Compound  Space group  Case  Method  Remark  V/N [Å3/atom]  observed
SnZnSSe  Amm2  at 6 GPa  PBEsol  -  19.2  -
W5Ge3  I4/mcm  -  PET-OMat-S (machine-learned potential)  -  15.5  -
MnAuSb  F-43m  -  MACE-MPA-0 (machine-learned potential)  not the ground state  22.5  volume = 21.58 Å³/atom (diffraction)
GaIn2P2Sb  P3m1  -  PBEsol  -  26.4  -